[DFT (r2SCAN)] HfTiZr2O8 [Immm], lattice fixed to that of HfTiGe2O8: mean electron effective mass = 0.96 m_e
[PET-MAD-S 1.6 (machine-learned potential)] MgZnO2 [Pmc21], +3% uniaxial strain along [100]: energy relative to the unstrained cell = 3.896 meV/atom, uniaxial stress, positive in tension = 3.483 GPa
[DFT (r2SCAN)] GeHfCSn [R3m]: density of states within about 0.2 eV of the Fermi level = 0.417 states/eV per atom
[DFT (r2SCAN)] Ba3HfTi2O9 [Pmm2], +1.6% uniaxial strain along [010], other dimensions held: energy relative to the unstrained cell = 2.856 meV/atom, uniaxial stress, positive in tension = 4.622 GPa
[MACE-MPA-0 (machine-learned potential)] SrHfO3 [Pnma]: volume = 13.9 Å³/atom
[SevenNet-l3i5 (machine-learned potential)] Zr6AlSb [C2/m] (remark: without LO-TO splitting): highest zone-center phonon frequency = 242 cm-1
[MACE-MPA-0 (machine-learned potential)] MgZnGeO4 [Imma], under uniaxial strain of -1% in the [100] direction: volume = 10.9 Å³/atom
[PET-OMat-S+D3(BJ) (machine-learned potential)] Sb2Se3 [C2/m], under 2 GPa pressure: volume = 25.0 Å³/atom; vs experiment: Sb2Se3 (Pnma) at ambient pressure: volume = 27.09 Å³/atom (diffraction)
[PET-MAD-S 1.6 (machine-learned potential)] BaPbW2O8 [I-4]: shear modulus (Hill average) = 15.95 GPa, Young's modulus (Hill average) = 44.37 GPa, elastic constant C11 = 96.13 GPa, elastic constant C12 = 72.26 GPa, elastic constant C13 = 48.56 GPa, elastic constant C33 = 86.37 GPa
[DFT (LDA)] rutile SnO2: hole mass (harmonic mean over directions) = 1.375 m_e
[PBE+D3(BJ)] Ta4SnSe10 [R3m], +1.2% biaxial strain in the (0001) plane: strain normal to the (0001) plane = -0.724 %
[hybrid DFT (HSE06)] ZnSiN2 [P3m1]: calculated smallest direct gap = 2.004 eV
[DFT-PBE] LiI [Fm-3m]: volume = 27.3 Å³/atom; vs experiment: volume = 27.00 Å³/atom (diffraction)
[PBEsol+D3(BJ)-ATM] ThO2 [Fm-3m], -2% biaxial strain in the (001) plane: volume = 13.7 Å³/atom; vs experiment: unstrained ThO2 (Fm-3m): volume = 14.57 Å³/atom (diffraction)
[DFT (LDA)] Cu3TaSe2S2 [Cmm2], +2% biaxial strain in the (001) plane: energy relative to the unstrained cell = 5.469 meV/atom, mean in-plane stress, positive in tension = 2.197 GPa
[TPSS] cubic BaTiO3 [Pm-3m] (remark: doubtful: it includes the strain energy of another functional's geometry): energy relative to the Amm2 structure = -5.27 meV/atom